Computed values

When ordered In0.4Ga0.6P0.8As0.2 [No. 44] (+0.8% biaxial strain parallel to (010)) is calculated with revPBE, the mean electron mass is 0.06 m_e.
When ordered Ta0.25Nb0.75N [No. 25] (-2% biaxial strain parallel to (001)) is calculated with PET-OMAD-S (machine-learned potential), the energy relative to the unstrained cell is 14.79 meV/atom and the mean in-plane stress, positive in tension is -11.59 GPa.
We ran DFT (PBE) on a sheet of Mg2SnBr6 (-1.6% biaxial strain in its plane) and found that its energy relative to the unstrained cell is 2.687 meV/atom and its mean in-plane stress, positive in tension is -0.594 N/m.
When ordered CdS0.4Se0.2Te0.4 [No. 160] (-2% biaxial strain parallel to (0001)) is calculated with MACE-MPA-0 (machine-learned potential), the energy relative to the unstrained cell is 5.644 meV/atom and the mean in-plane stress, positive in tension is -1.475 GPa.
When double perovskite Sr2MgWO6 [No. 87] (+2% biaxial strain parallel to (001)) is calculated with DFT (LDA) (remark: without LO-TO splitting), the top optical phonon is 857 cm-1. Measurements on unstrained Sr2MgWO6 (I4/m) find a highest zone-centre phonon of 857 cm⁻¹ (powder, Raman).
When CdS [P63mc] (on the lattice of CdSe) is calculated with r²SCAN+SOC, the lowest optical phonon at the zone centre (negative if imaginary) is 50.32 cm⁻¹.
We ran revPBE on ordered Hf0.5Zr2.5Ti2Si3 [No. 38] (+2% biaxial strain parallel to (001)) and found that its density of states within about 0.4 eV of the Fermi level is 0.634 states/eV per atom.
We ran HSE06@PBE on the beryllium cadmium oxide Be3CdO4 [No. 121] and found that its calculated band gap is 4.60 eV.